Formula  Symmetry  Case  Functional  Remark  Result  measured
Cu2S4SnZn  No. 82  -  GGA-PBEsol  -  volume 19 Å³/atom  volume = 20.02 Å³/atom (293 K, diffraction)
Mg2ZrTiO6  P4/mmm  -  r2SCAN meta-GGA  -  enthalpy of formation -2.7 eV per atom  -
LiMgAuSn  F-43m  -  r2SCAN meta-GGA  -  volume 18 Å³/atom  volume = 16.89 Å³/atom (diffraction)
MnNbP2  No. 164  -  GGA-PBE  doubtful: it includes the strain energy of another functional's geometry  enthalpy of formation -0.7 eV per atom  -
As3Cu8Sb  No. 38  +0.5% isotropic strain within the (010) plane  r2SCAN meta-GGA  -  distance from Cu to its farthest first-shell neighbor 2.774 Å; strain along the (010) plane normal -0.526 %  -
MgS4Zn3  No. 156  -  GGA-PBE  -  unit-cell edge length a 3.892 Å; unit-cell edge length c 12.75 Å; mass per unit volume 3.461 g cm⁻³; mean NN distance 2.369 Å  -
GeS  -  sheet  GGA-PBE  -  mean NN distance 2.423 Å; vertical distance between the top and bottom atoms 2.566 Å; unit-cell edge length a 3.639 Å; ⟨d_NN⟩ (S site, 3-fold coordination) 2.449 Å  -
AlGa7N8  No. 115  -  HSE06@PBE  -  calculated energy band gap 3.3 eV  -
YPdTlO4  I4mm  -  PW91  doubtful  D(E) averaged from about 0.2 eV below to about 0.2 eV above E_F 0.100 states/eV per atom  -
CaZnTi2O6  P4/mmm  -  DFT-LDA  -  calculated minimum direct band gap 0.965 eV  -
GeNi2Si  No. 11  at 5 GPa  PW91  -  volume 13 Å³/atom  -
Ge2O6SnZr  No. 123  -  DFT-LDA  -  enthalpy of formation -1.9 eV per atom  -
fcc Pd  -  -  GGA-PBE  -  D(E) averaged from about 0.2 eV below to about 0.2 eV above E_F 2.228 states/eV per atom; mean magnitude of the group velocity on the Fermi surface 2.784 10⁵ m/s; modulus of rigidity (Hill average) 44.74 GPa; aggregate Young's modulus Y (VRH) 123.3 GPa; elastic stiffness coefficient c11 201.1 GPa; elastic stiffness coefficient c12 152.4 GPa  shear modulus = 44.1 GPa (polycrystal, 293 K), Young's modulus = 123 GPa (polycrystal, conventional grain size), C11 = 226.51 GPa (single crystal, 220 K), C12 = 176.1 GPa (fcc, 0 K)
B2NP  No. 160  -  r2SCAN meta-GGA  -  volume 9 Å³/atom  -
Bi5SbSe2Te7  No. 156  -  rVV10  doubtful: the gap is so narrow that the bands may be crossed or inverted  calculated minimum direct band gap 0.076 eV  -
CSi  No. 156  -1.2% isotropic strain within the (10-10) plane  GGA-PBEsol  -  lowest zone-centre optic mode frequency (negative when imaginary) 162.1 cm^-1; direction-averaged optical dielectric constant 7.084; zero-frequency electronic refractive index (directional average) 2.662  unstrained CSi (4H, P63mc): refractive index = 2.6 (300 K, approximate, below the gap and above infrared absorption bands); unstrained CSi (phase not stated): electronic permittivity = 6.7 (approximate)
olivine CdLiO4P  -  -  SevenNet-0 (machine-learned potential)  -  volume 12 Å³/atom  CdLiO4P (Pna21): volume = 11.54 Å³/atom (diffraction)
Al3As4Ga  No. 215  -1.5% isotropic strain within the (111) plane  GW (G₀W₀@PBEsol)  -  calculated energy band gap 1.7 eV  unstrained Ga0.25Al0.75As (alloy, F-43m): band gap = 2.0 eV (300 K, indirect, Schottky barrier photoresponse)
CaNi2P2  No. 139  -  WC  -  D(E) averaged from about 0.2 eV below to about 0.2 eV above E_F 0.427 states/eV per atom  -
Ag6Ti2MnF18  P-3m1  -  r2SCAN meta-GGA  -  net spin moment 0.1 μB per atom  -
F2FeO6V3  No. 38  -  PBE+U  -  enthalpy of formation -2.5 eV per atom  -
Na2NbOsO6  R-3  -  GGA-PBEsol  -  enthalpy of formation -2.0 eV per atom  -
CdHgSSe  R3m  at 4 GPa  GGA-PBE  -  volume 27 Å³/atom  -
AlAs3Ga2  No. 156  +1.6% isotropic strain within the (0001) plane  r2SCAN meta-GGA  -  volume 23 Å³/atom  -
BiC2GaTi4  No. 187  uniaxially strained by -0.75% along [0001]  RPBE  -  volume 15 Å³/atom  -
NbS6W2  -  free-standing 2D crystal, uniaxially strained by +2.4% along a shortest lattice vector, transverse dimensions unchanged  GGA-PBEsol  -  workfunction 5.8 eV  -
AgAl  No. 187  +1.6% isotropic strain within the (0001) plane  GGA-PBE  without LO-TO splitting  highest-frequency Γ mode without LO–TO splitting 246 cm^-1  -
RhAuPb4  I422  -  PET-OMat-S (machine-learned potential)  -  modulus of rigidity (Hill average) 15.52 GPa; aggregate Young's modulus Y (VRH) 42.95 GPa; elastic stiffness coefficient c11 81.51 GPa; elastic stiffness coefficient c12 55.19 GPa; elastic stiffness coefficient c13 46.93 GPa; elastic stiffness coefficient c33 91.12 GPa  -
Ga3AlAs4  Cm  +0.5% biaxial strain in the (001) plane  GGA-PBEsol  without LO-TO splitting  highest-frequency Γ mode without LO–TO splitting 354 cm^-1  -
Ge2Si3C3Sn2  R3m  -  DFT-LDA  -  enthalpy of formation 0.4 eV per atom  -
Li2HgI4  I-4  -  PBE0@PBE  -  calculated minimum direct band gap 3.772 eV  -
Ni5Sr  No. 191  -  DFT-LDA  doubtful  enthalpy of formation 0.0 eV per atom  -